Calculated properties

We ran HSEsol on PbAs2O6 in No. 162 and found that its average volume per atom is 12.4 A^3/atom.

When Ba3Sb4O13 in No. 160 is calculated with DFT (r2SCAN), the average volume per atom is 15.0 A^3/atom.

We ran DFT (PBE) on sodium triborate in No. 9 (no spin) and found that its average volume per atom is 10.6 A^3/atom. Measurements on NaB3O5 (P21/c) find a volume of 11.12 Å³/atom (diffraction).

When TlAuTe2 in No. 127 is calculated with DFT (r2SCAN), the magnetic moment is 0.00 Bohr magnetons per atom.

When idealized high-cristobalite gallium phosphate is calculated with DFT (PBE), the ρ is 2.37 g/cc, the formation energy ΔEcp relative to the most competing phases is 76 meV atom⁻¹ and the atomisation energy per atom is 5.13 eV per atom. In the lab, GaPO4 (trigonal, P3121) shows a density of 3.567 g/cm³.

We ran DD-r2SCANH with spin-orbit coupling on SrMgSbF in P4/nmm and found that its DD-r²SCANH direct–fundamental gap difference Eg,dir − Eg is 0.00 eV.

We ran DFT-LDA on Mn2Be3Ga in No. 166 and found that its average volume per atom is 9.3 A^3/atom.

When CaVHO2 in No. 140 is calculated with r2SCAN fit to orders, Monte Carlo, the T_N (fit to magnetic configurations) is 499 K.

When HfMnCo2 in No. 225 is calculated with DFT (r2SCAN), the formation enthalpy is -0.34 eV per atom.

When boron oxide in No. 43 (compare: structure) is calculated with DFT-LDA, the V0 (LDA) is 9.96 A^3/atom and the E_f (LDA) is -2.615 eV per atom. Experimentally, B2O3 (P3121) has a volume of 9.05 Å³/atom (diffraction). Experimentally, B2O3 (phase not stated) has a formation enthalpy of -302 kcal/mol, or -2.619 eV/atom (298 K, crystalline).

When ordered Rb0.5Na0.5NO3 in No. 160 is calculated with DFT (r2SCAN), the magnetic moment is 0.00 Bohr magnetons per atom.

When TlAgCdS2 in I-4m2 is calculated with DFT (r2SCAN), the magnetic moment is 0.00 Bohr magnetons per atom.

When CuCoF6 in No. 15 is calculated with r2SCAN+U, the min(E_non-FM) − EFM is -148.7 meV per magnetic atom.

When InVF3 in No. 148 is calculated with DFT (r2SCAN), the magnetic moment is 0.00 Bohr magnetons per atom.

We ran DFT (r2SCAN) on ordered Ba0.5Sr0.5HfO3 in No. 121 and found that its ρ is 7.96 g/cc, its formation energy ΔEcp relative to the most competing phases is 14 meV atom⁻¹ and its atomisation energy per atom is 7.00 eV per atom.

When half-Heusler ZrNiPb is calculated with hybrid DFT (HSE06), the calculated band gap is 0.41 eV.

We ran DFT (r2SCAN) on Ca6MgNiSn in No. 71 and found that its ρ is 2.64 g/cc, its formation energy ΔEcp relative to the most competing phases is 87 meV atom⁻¹, its atomisation energy per atom is 2.67 eV per atom and its DOS at EF is 0.59 per eV per atom.

We ran hybrid DFT (HSE06) on YBS3 in No. 14 and found that its calculated band gap is 2.86 eV.

When CaIr3B2 in No. 191 is calculated with DFT (PBE), the formation enthalpy is -0.57 eV per atom.

We ran hybrid DFT (HSE06) on KCu2O2 in No. 63 and found that its calculated Eg^dir is 2.72 eV and its ρ is 4.53 g/cc.

We ran DFT (r2SCAN) on Ti2SiB2 in P63/mmc and found that its ρ is 4.28 g/cc, its formation energy ΔEcp relative to the most competing phases is 96 meV atom⁻¹, its atomisation energy per atom is 6.18 eV per atom and its DOS at EF is 0.23 per eV per atom.

We ran hybrid DFT (HSE06) on Rb2LiAlF6 in No. 164 and found that its calculated Eg^dir is 9.43 eV.

When CrVTeBr3 in No. 26 is calculated with hybrid DFT (HSE06), the Eg (HSE06) is 0.84 eV.

We ran DFT (r2SCAN) on Co2Ni3Zn5 in Cmmm and found that its formation enthalpy is -0.14 eV per atom.